Calculated properties

CdLi2SiTe4 [I-42m] by AM05 → cell volume per atom 30.4 Å^3/atom
Pd4Au4Ge [I4/mmm, tetragonal] by OFR2 → cell volume per atom 15.9 Å^3/atom
C2H6Cl5TaTe [Cmc2_1, orthorhombic] by r2SCAN+rVV10 → cell volume per atom 17.3 Å^3/atom; vs expt.: volume 17.25 Å³/atom (100 K, diffraction)
CoPtO2 [R-3m, rhombohedral] by HSE06 → cell volume per atom 10.2 Å^3/atom
Ni4Pt2PdFe [P-4m2, tetragonal], at 12 gigapascals by CHGNet 0.3.0 (machine-learned potential) → cell volume per atom 12.0 Å^3/atom
InFeGd3 [Pm-3m, cubic] by PET-OMat-S (machine-learned potential) → cell volume per atom 27.6 Å^3/atom
Cs2SiH6 [Fm-3m, cubic], -1% uniaxial deformation along [001] by r2SCAN → cell volume per atom 17.1 Å^3/atom
GeSi7C2 [Cm, monoclinic] by r2SCAN → cell volume per atom 16.1 Å^3/atom
AlRuTi [Amm2, orthorhombic], +3% uniaxial deformation along [001] by rev-vdW-DF2 → cell volume per atom 15.6 Å^3/atom
CdMg3Ba4 [P4/mmm, tetragonal] by r2SCAN → cell volume per atom 40.8 Å^3/atom
Sc2GeAt2 [R-3m, rhombohedral], -1% isotropic strain within the (0001) plane by r2SCAN+D3(BJ) → cell volume per atom 29.3 Å^3/atom
Al2Ti2O7 [C2/c], +2.25% uniaxial strain along [001] by PBEsol → cell volume per atom 12.2 Å^3/atom
CaAs [P-62m, hexagonal], -1% uniaxial deformation along [0001] by r2SCAN → cell volume per atom 26.3 Å^3/atom; vs expt.: unstrained CaAs (P-62m): volume 26.39 Å³/atom (diffraction)
AlGa3TeSe3 [P3m1, trigonal], +1% isotropic strain within the (0001) plane by HSE06+D3 → cell volume per atom 27.0 Å^3/atom
CuFeBi [P4/nmm], +1.6% uniaxial strain along [001] by r2SCAN → cell volume per atom 17.7 Å^3/atom
Pb2Zr3HfAs2 [P3m1, trigonal] by HSE06 → cell volume per atom 22.5 Å^3/atom
Fe3Ge [Pm-3m, cubic], +2% uniaxial deformation along [001] by SCAN+rVV10 → cell volume per atom 12.1 Å^3/atom; vs expt.: unstrained Fe3Ge (P63/mmc): volume 12.21 Å³/atom (diffraction)
RuTi2 [P-3m1, trigonal] by PBEsol → cell volume per atom 14.7 Å^3/atom
Ni2RuTiGe2 [P4mm, tetragonal] by HSE06 → cell volume per atom 13.3 Å^3/atom
AlIn2N2As [P3m1, trigonal] by PBEsol → cell volume per atom 17.4 Å^3/atom
Pb4S3Te [C2/m, monoclinic], -0.75% uniaxial deformation along [100] by HSE06 → cell volume per atom 28.3 Å^3/atom
δ-WN [P-6m2] by HSE06 → cell volume per atom 10.0 Å^3/atom; vs expt.: volume 10.23 Å³/atom (diffraction)
Mo5Ge3 [I4/mcm, tetragonal], at 4 gigapascals by PBEsol → cell volume per atom 14.6 Å^3/atom
YLiPo2 [R-3m, rhombohedral] by r2SCANh → cell volume per atom 30.8 Å^3/atom